Within r²SCAN-L, trigonal HfNSc (space group P3m1) is found to have a ΔH_f of -1.33 eV/atom.
monoclinic BeCdSe2 (space group Cm) (-1.5% (010) biaxial strain) was studied in PBEsol (remark: without LO-TO splitting), where its highest optical phonon frequency at Γ equals 519 cm-1.
Within PBEsol, trigonal AsCuS (space group P-3m1) (-2.4% (10-10) biaxial strain) is found to have a cell volume per atom of 18.4 Å^3/atom. Experimentally, unstrained AsCuS (Pnma) has a volume of 19.35 Å³/atom (298 K, diffraction).
monoclinic CsI6In2Rb (space group Cm) was studied in PBEsol, where its B_0 equals 4 GPa.
Within rVV10, trigonal HfS6Sn2 (space group P-3m1) (constrained to the HfSn2Se6 lattice) is found to have a softest optical mode frequency at q = 0 (negative if unstable) of 10.76 cm-1.
Within HSE06, TiRuW2N4 (space group Amm2) is found to have a cell volume per atom of 10.0 Å^3/atom.
Within vdW-DF-C09, tetragonal CdPbSe2 (space group P-4m2) (remark: without LO-TO splitting) is found to have a highest optical phonon frequency at Γ of 185 cm-1.
BeZn5O6 (space group P31m) was studied in PET-OMat-S (machine-learned potential), where its direction-averaged lattice contribution to the thermal conductivity at 300 K equals 18.11 W/m-K, its lattice thermal conductivity perpendicular to the c axis at 300 K equals 17.32 W/m-K, its c-axis component of the lattice thermal conductivity tensor at 300 K equals 19.69 W/m-K and its κ_l,avg (300 K, no isotope scattering) equals 19.30 W/m-K.